First-principles data

## rock-salt MgS (Fm-3m)
G0W0@HSE06 results
minimum direct G0W0 band gap (HSE06 starting point): 5.84 eV
smallest vertical gap relative to the band gap Eg, both from HSE06-based G₀W₀: 0.88 eV

## monoclinic La2MgTiO6 (P2_1/c)
DFT-r2SCAN results
formation energy from the elements: -3.57 eV/atom

## cubic MgMnCo4 (F-43m)
DFT-r2SCAN results
density: 6.87 g cm⁻³
energy relative to competing phases: 35 meV per atom
atomisation energy per atom: 4.01 eV/atom
density of states at the Fermi level: 0.66 per eV per atom

## tetragonal In2GeTe4 (I-4)
r2SCAN+rVV10 results
density: 5.33 g cm⁻³
energy relative to competing phases: 111 meV per atom
atomisation energy per atom: 2.98 eV/atom

## orthorhombic TiW (Cmmm)
DFT-r2SCAN results
remark: the magnetic order is undecided
maximum on-site magnetic moment: 0.10 μB
μ0M: 0.05 T
magnitude of the spin polarisation P at the Fermi energy: 3 %
energetic preference for ferromagnetism over the lowest-lying alternative ordering: 0.0 meV per magnetic atom

## hexagonal Hf4BN3 (P6_3/mmc)
DFT-r2SCAN results
magnetic moment: 0.00 μ_B/atom

## rhombohedral K2SrBe2F8 (R-3m)
AFQMC on cohesion (against r2SCAN) results
change in cohesive energy on going from DFT to auxiliary-field QMC: -0.06 eV/atom

## monoclinic CaMn16O32 (Pm)
r2SCAN+U results
maximum on-site magnetic moment: 3.25 μB
μ0M: 0.00 T
energetic preference for ferromagnetism over the lowest-lying alternative ordering: -6 meV per magnetic atom

## monoclinic ZnCrF5 (C2/c)
r2SCAN+U results
remark: the magnetic order is undecided
magnetic moment: 0.43 μ_B/atom

## orthorhombic K3Ga2As2 (Immm)
DFT-r2SCAN results
magnetic moment: 0.00 μ_B/atom

## monoclinic CuMn2(PO4)2 (P2_1/c)
r2SCAN+U results
calculated band gap Eg: 1.06 eV

## Sr4IrO6 (R-3c)
DFT-r2SCAN results
remark: the magnetic order is undecided
magnetic moment: 0.09 μ_B/atom

## orthorhombic Fe4O5 (Cmcm)
r2SCAN+U results
bulk modulus B: 189 GPa
measured: bulk modulus = 185.7 GPa (high-pressure Fe4O5, X-ray diffraction under compression)

## monoclinic KCu2Sb2 (C2/m)
DFT-r2SCAN results
shear modulus μ: 28.4 GPa
tensile modulus: 70 GPa

## hexagonal AlTi4N3 (P6_3/mmc)
DFT-r2SCAN results
formation energy from the elements: -1.64 eV/atom

## chalcopyrite CuInTe2
DFT-HSE06 results
calculated min. direct gap: 1.02 eV
measured: band gap = 0.95 eV (chalcopyrite, 298 K)